Simulation summary

1. K2SnCl6 in Fm-3m, at 1 GPa: RPBE calculated band-gap energy 2.5 eV
2. Zn2SeTe in P3m1, No. 156, (10-10) plane strained biaxially by +2%, remaining dimensions unchanged: DFT-LDA (remark: doubtful: the gap is so narrow that the bands may be crossed or inverted) calculated band-gap energy 0.1 eV; vs experiment: unstrained ZnSe0.5Te0.5 (alloy, F-43m): band gap = 2.12 eV
3. Ge2SSe in Pmn21, +1.6% biaxial strain in the (010) plane: DFT-LDA calculated band-gap energy 1.0 eV; vs experiment: unstrained Ge2SSe (alloy, Pnma): band gap = 1.28 eV (optical absorption)
4. β-SiBr4, at 1 GPa: rev-vdW-DF2 calculated band-gap energy 3.8 eV
5. Rb2NaBiF6 in P4/mmm: PBE+D4 calculated band-gap energy 3.3 eV
6. La3Sc3Hg2C2 in P-4m2, No. 115: GGA-PBE calculated band-gap energy 0.0 eV
7. Pb2ZrSnO6 in P4/mmm, No. 123, at 4 GPa: TPSS calculated band-gap energy 2.5 eV
8. HLuO2 in Pmn21, No. 31: HSE06@PBE calculated band-gap energy 6.5 eV